First-principles data

Task: estimate the HISS result for Pd2InHf (space group No. 123) (at the lattice parameters of Pd2InAl).
Answer: computed band gap 0.0 eV
As measured, unstrained Pd2InHf (Heusler, Fm-3m) has a band gap of 0 eV (a metal, no gap).

Task: estimate the HSE03+SOC result for AuCd (space group P4/mmm).
Answer: volume 19 Å³/atom
Experimentally, AuCd (Pm-3m) has a volume of 18.30 Å³/atom (diffraction).